First-principles data

Calculations on a (0001) slab of ThCd₃ (approximately 10 Å thick, with Hg on the outermost Cd sites) with PBEsol+SOC yield a near-Fermi-level density of states (DOS, window half-width ≈ 0.2 eV) of 0.693 states/eV per atom. Calculations on Ga substituting for Si in SnSi3C4 [P-43m] (1 in 12) with PBEsol (remark: doubtful) yield a total spin magnetic moment of the cell of 0.361 Bohr magnetons and a highest spin moment of any atom of 0.025 Bohr magnetons. With LDA, we obtain for a neutral Sb vacancy defect (VSb) (next to 4 Ga) in Ga₂AlSb₃ [I-4m2, No. 119] (30-atom supercell at -1% equibiaxial strain parallel to (001), pure elements as reservoirs) (remark: doubtful: it includes the strain energy of another functional's geometry) an energy of formation of 3.16 eV. Calculations on Cu₃RhCo₂Al₆ [Cmmm, No. 65] with vdW-DF2 yield a calculated band gap Eg of 0.00 eV. Calculations on V₂FeCoPd₆Ni₆ [I-42m, No. 121] with MACE-MPA-0 (machine-learned potential) yield a S-wave velocity of the polycrystalline material of 2.953 km s⁻¹ and an elastic-constant Debye temperature TD of 417.7 K. Calculations on Al substituting for Cd in MgCdSn2O6 [R3] (1 in 4) with PBEsol yield a calculated largest Eg near the Fermi energy of 1.612 eV and a calculated E_LUMO − E_HOMO of 0.000 eV. With r²SCAN, we obtain for Si2CGe [R3m] a near-Fermi-level density of states (DOS, window half-width ≈ 0.2 eV) of 0.186 states/eV per atom. With PBE+D3(BJ), we obtain for WVS₂Se₂ [P-6m2, No. 187] an a-axis lattice constant of 3.217 Å and a c-axis length of 12.10 Å. With r²SCAN, we obtain for S substituting for N in w-BN [P63mc] (1 in 18) an a-axis lattice constant of 2.580 Å, a c-axis length of 4.280 Å, an average bond length at the dopant site (4 nearest neighbors) of 1.796 Å and a lattice volume change on a per-atom basis of 4.334 %. Calculations on Pb2TeSe [P4/mmm] with GW (G0W0@PBE) yield a calculated band gap Eg of 0.47 eV. As measured, PbSe0.5Te0.5 (alloy, Fm-3m) has a band gap of 0.3 eV (300 K, optical gap). With LDA, we obtain for the (11-20) surface of Hf₂Zr₂C₃N [R-3m, No. 166] (film thickness 6.5 Å) an E_vac − EF of 3.01 eV. With PET-MAD-S 1.6 (machine-learned potential), we obtain for C [R-3] a volume of 5.6 Å^3/atom. In experiments on C (Fd-3m), the volume is 5.67 Å³/atom (303 K, diffraction). With PBEsol, we obtain for the (0001) surface of corundum-type indium sesquioxide (film thickness 7.3 Å) an ionization energy of 6.72 eV. Experiment gives In2O3 (Ia-3) an ionisation energy of 8.15 eV. Calculations on Ga₂Sc₃InN₆ [Cm, No. 8] with PBE yield a hole effective mass (harmonic mean over directions) of 0.656 m_0. With HSE06, we obtain for the (11-20) surface of Be3ZnS2Te2 [R3m] (3.8 Å film) a calculated band gap Eg of 4.07 eV. Calculations on a neutral Hg vacancy defect (VHg) (next to 1 Se and 3 Te) in Hg₃Zn₃Se₅Te [P3m1, No. 156] (relative to the pure elements, supercell of 36 atoms) with PET-OMat-S+D3(BJ) (machine-learned potential) yield an energy of formation of 0.00 eV.